DFT results

PBEsol predicts that Au5TiAs [P4/mmm] has a ΔEf of -0.06 eV per atom. PBEsol gives La2YbO4I [P4/mmm] a VRH shear modulus G of 28.10 GPa, a Young's modulus E in the Hill approximation of 72.20 GPa, an elastic stiffness c11 of 139.8 GPa, an elastic stiffness c12 of 47.49 GPa, an elastic stiffness c13 of 27.45 GPa and an elastic stiffness c33 of 63.72 GPa. PBEsol gives Na2Ba2UO2S4 [P-1] (+1.2% uniaxial strain along [001]) a calculated Eg^dir of 1.332 eV. OFR2 predicts that Al5CuAgRh [P3m1] has a calculated energy gap of 0.00 eV. HSE06 gives TlCs2Cl5 [I4mm] (uniaxially strained by -0.75% along [110]) an average volume per atom of 38.5 Å3/atom. Experiment gives unstrained TlCs2Cl5 (Pnma) a volume of 32.49 Å³/atom (diffraction). mBJ gives Sr8SnPbO12 [R-3] (+2% uniaxial strain along [11-20]) a median photon energy hν for optical transitions of 9.511 eV. PBEsol gives Pb4SiGe3 [R3m] a mean density of states in a window of roughly ±0.2 eV centred on EF of 0.387 states/eV per atom. SevenNet-0 (machine-learned potential) gives ZrW2TiC4 [C2/m] a ΔEf of -0.51 eV per atom. PBEsol predicts that NbHf3C2Si2 [P-3m1] (ordered P-3m1 structure with 0% unlike-atom pairs) (remark: doubtful) has an energy relative to the ordered P3m1 structure of -5.801 meV/atom. PET-OMAD-S (machine-learned potential) gives Al4Ga2N3P3 [Cm] (-1% isotropic strain within the (100) plane) an average volume per atom of 14.8 Å3/atom. LDA gives ZnAsP [P3m1] a frequency of the lowest Γ-point optical mode (negative values denote imaginary frequencies) of 122.8 cm⁻¹. rSCAN predicts that V4SeTe7 [P3m1] (on the lattice of Mo4SeTe7) has a mean density of states in a window of roughly ±0.4 eV centred on EF of 0.297 states/eV per atom, a spin polarisation near the Fermi level of 14.89 % and a highest spin moment of any atom of 1.202 μB. PBEsol gives SnCdCu2Se3Te [Ama2] an average volume per atom of 25.3 Å3/atom. r²SCAN predicts that beta-Ni4Mo (biaxially strained by +2% in the (110) plane, cell otherwise fixed) has a mean density of states in a window of roughly ±0.2 eV centred on EF of 1.039 states/eV per atom, a strain energy of 14.34 meV/atom and an average in-plane normal stress (+ tensile, − compressive) of 10.01 GPa. r²SCAN gives YCoNi3Sn6 [Cm] a smallest first-neighbour distance of yttrium of 3.117 angstrom and a longest Y bond length in the first coordination shell of 3.685 angstrom. sX-LDA predicts that Al2In3AsSb4 [C2] has a calculated energy gap of 0.55 eV. SOGGA gives Sn2AuPdNi8 [P-1] (5 GPa) a mean density of states in a window of roughly ±0.4 eV centred on EF of 1.242 states/eV per atom. r²SCAN predicts that Bi4Cd2CaBa [Imma] has an average volume per atom of 32.3 Å3/atom. r²SCAN+D3(BJ) predicts that fcc argon (biaxially strained by +1.6% in the (111) plane, cell otherwise fixed) has a calculated energy gap of 9.54 eV. When unstrained Ar (Fm-3m) is measured, the band gap is 14.16 eV (limit of the j=3/2 exciton series). AM05 predicts that Ti2VSi2C5 [P3m1] has a net magnetization of 0.00 Bohr magnetons per atom. MS0 gives AlCo4Nb3 [P4/mmm] an average volume per atom of 13.2 Å3/atom. PBEsol predicts that ScAgSeTe [R3m] (remark: doubtful: the gap is so narrow that the bands may be inverted) has a hole effective mass (harmonic mean over directions) of 0.189 m0. HSE06 predicts that CdHg3S2Se2 [R-3m] has a calculated energy gap of 0.00 eV. PET-OMat-S (machine-learned potential) predicts that Ni2HfSi2 [I4/mmm] (uniaxially strained by -0.75% along [100]) has an average volume per atom of 13.5 Å3/atom. r²SCAN+D3(BJ) predicts that ZrAg2Cl6 [R-3] (remark: doubtful) has a CBM effective mass of 1.67 m0. r²SCAN gives In2SbTe3 [P-3m1] (remark: doubtful: it includes the strain energy of another functional's geometry) a ΔEf of -0.32 eV per atom. AM05 predicts that CoNb3 [P4/mmm] (constrained to the Nb3Ru lattice) has a calculated energy gap of 0.00 eV. optB86b-vdW predicts that beta-indium(II) selenide (P63/mmc symmetry prior to optimization) has a calculated Eg^dir of 0.355 eV. Measurements on it find a band gap of 1.34 eV (12 K, photoluminescence). SCAN+rVV10 gives Fe2B3 [Cmcm] (remark: doubtful: it includes the strain energy of another functional's geometry) a ΔEf of -0.14 eV per atom. BLYP gives MoWNb2 [Fm-3m] a mean density of states in a window of roughly ±0.2 eV centred on EF of 0.627 states/eV per atom and a ⟨vF⟩ of 7.794 10⁵ m/s. GLLB-SC gives ZnTiO3 [I4/mcm] a CBM effective mass of 0.36 m0. N12 predicts that Pd2Ti4Si3Ge [Amm2] has a ΔEf of -0.95 eV per atom.